Simulation summary

AM05 predicts that tricalcium tungstate (space group R-3, rhombohedral) (at 4 GPa) has a calculated band gap of 3.4 eV. Experimentally, Ca3WO6 (P21/c) at ambient pressure has a band gap of 3.6 eV (powder, diffuse reflectance).
HSE06@PBE predicts that Ga2Al2SbAs3 (space group Fmm2, orthorhombic) (at 3 GPa) has a calculated lowest direct bandgap of 1.518 eV.
r2SCAN gives hexagonal lanthana (space group P-3m1, trigonal) (-4.5% biaxial strain in the (11-20) plane) a relative permittivity ε_r (electronic contribution, averaged over directions) of 4.600 and a mean long-wavelength refractive index of 2.145. In the lab, unstrained La2O3 (P-3m1) shows an electronic permittivity of 4 (refractive index squared) and a refractive index of 2.03 (at 589 nm, only one index listed).
HSE06 gives WS3 (space group P-421m) a calculated band gap of 1.3 eV.
LDA predicts that B2 NiMn (+3% shear strain between [001] and [110]) has a magnetization M of 2.1 μ_B/atom.
HSE03 gives a sheet of Sn2Ge2S4TeSe3 (-1.6% biaxial strain in its plane) (remark: doubtful: the step to a band edge, which was taken from another method's bands, may not hold here) a calculated band gap of 0.0 eV.
PBEsol predicts that VMnN (space group I-4m2, tetragonal) has a magnetization M of 0.5 μ_B/atom.
PBE predicts that Cd3Ga2O6 (space group R3m) (-1.5% uniaxial strain along [11-20]) has a V/N of 14 Å3/atom.